First-principles data

crystal, symmetry, system, theory, remark, result, experiment
Hf2Zr3S7Se3, #156, under biaxial strain of -3% in the (0001) plane, rev-vdW-DF2, -, "energy relative to the unstrained cell 21.40 meV/atom; mean in-plane stress, positive in tension -4.923 GPa", -
Pb3STe2, #139, under biaxial strain of +0.8% in the (001) plane, DFT (LDA), -, mean electron mass 0.15 m_e, -
RuPt2, Immm, -, DFT (PBEsol), -, computed band gap 0.00 eV, -
silver subfluoride (Ag2F), #164, -, DFT (PBEsol), -, volume 14.4 Å³/atom, volume = 14.56 Å³/atom (diffraction)
H2PbCo2As2O10, #12, -, PET-OMat-S (machine-learned potential), -, shear modulus (Hill average) 37.18 GPa; Young's modulus (Hill average) 95.68 GPa; Poisson's ratio (Hill average) 0.287; longitudinal speed of sound in a polycrystal 4.762 km/s; transverse speed of sound in a polycrystal 2.604 km/s; elastic Debye temperature 384.8 K, -
NiVN2Br2, P-6m2, -, rev-vdW-DF2, -, computed band gap 0.00 eV, -
Ti3CN2, #164, under biaxial strain of +1.5% in the (0001) plane, GFN1-xTB (tight binding), without LO-TO splitting, top optical phonon 488 cm-1, -
ZrSiC2, #186, "+2.4% biaxial strain in (0001), no Poisson relaxation", DFT (PBEsol), -, computed band gap 0.88 eV, -
Cs2PbZnBr6, #25, -, DFT (LDA), -, volume 33.6 Å³/atom, -
Cs2CuScCl6, #164, under biaxial strain of -0.5% in the (11-20) plane, DFT (PBEsol), -, lattice constant a 7.197 Å; lattice constant c 5.916 Å; density 3.657 g/cm³; mean distance to the nearest neighbour 2.703 Å; shortest distance from Sc to its first shell of neighbours 2.475 Å; longest distance from Sc to its first shell of neighbours 2.477 Å, -
TaNbAl10, P312, +0.75% biaxial strain in the (0001) plane, DFT (PBE), -, volume 16.5 Å³/atom, -
Li3N, #191, under biaxial strain of +0.5% in the (0001) plane, DFT (PBE), -, computed band gap 1.10 eV, "unstrained Li3N (hexagonal alpha-Li3N, P6/mmm): band gap = 2.18 eV (single crystal, optical measurement)"